Task: estimate the WC result for RhNi4 in R-3m.
Answer: N(E) within ~0.2 eV of E_F 1.632 states/eV per atom, spin polarisation in the vicinity of the Fermi level -56.04 % and largest on-site spin moment 0.763 μB

When C (P63/mmc) is measured, the highest zone-centre phonon is 1338 cm⁻¹ (polycrystal, UV Raman).
Q: What does GFN1-xTB (tight binding) give for graphite (C) in P6_3/mmc, no. 194 (remark: doubtful: differences from other cells or methods may come from unequal k-meshes, smearings or other settings; without LO-TO splitting)?
A: The ω_max(Γ) is 1423 cm⁻¹.

Q: What does rev-vdW-DF2 give for SnReTe4 in P-6m2, no. 187?
A: The density is 7.936 g/cm^3, the mean nearest-neighbor separation is 2.892 Å, the cell parameter a is 3.710 Å, the lattice parameter c is 14.31 Å and the average Sn-site bond length (6 nearest neighbors) is 3.068 Å.

Task: estimate the MS2 result for TaS in Pnma, no. 62.
Answer: N(E) within ~0.4 eV of E_F 0.555 states/eV per atom

Task: estimate the DFT-PBEsol result for Ag5InAsO6 in P312, no. 149 ((0001) plane strained biaxially by +1.5%, remaining dimensions unchanged).
Answer: N(E) within ~0.4 eV of E_F 0.135 states/eV per atom, strain energy 4.860 meV atom⁻¹ and average in-plane stress (tensile positive) 4.094 GPa

Experimentally, LiNbO3 (trigonal, R3c) has a band gap of 4.2 eV (single crystal).
Task: estimate the PBE0@PBE result for LiNbO3 in C2/c.
Answer: calculated bandgap 6.31 eV

Task: estimate the PET-OMat-S (machine-learned potential) result for HfZr4N5 in R-3m, no. 166 ((0001) plane strained biaxially by +2%).
Answer: strain energy 11.43 meV atom⁻¹ and average in-plane stress (tensile positive) 7.590 GPa

Q: What does DFT-PBEsol give for TiMoCu4 in F-43m, no. 216 (at the lattice parameters of TiMoCo4)?
A: The N(E) within ~0.2 eV of E_F is 1.146 states/eV per atom, the spin polarisation in the vicinity of the Fermi level is 1.79 % and the largest on-site spin moment is 0.072 μB.

As measured, unstrained CdS (zincblende, F-43m) has a band gap of 2.4 eV (300 K, direct).
Task: estimate the DFT-r2SCAN result for zinc-blende CdS in F-43m, no. 216 (-2% [001] uniaxial strain).
Answer: calculated E_g (direct) 1.467 eV

Q: What does DFT (LDA) give for In4PAs2Sb in Pm (-3% uniaxial strain along [010])?
A: The strain energy is 6.339 meV atom⁻¹ and the σ_uniaxial (tensile > 0) is -2.401 GPa.

Q: What does GW (G0W0@PBE) give for ScGaN2 in P-4m2?
A: The calculated E_g (direct) is 3.761 eV.

Task: estimate the GFN1-xTB (tight binding) result for SnSi3C4 in Amm2, no. 38 (-0.8% [100] uniaxial strain) (remark: without LO-TO splitting).
Answer: ω_max(Γ) 814 cm⁻¹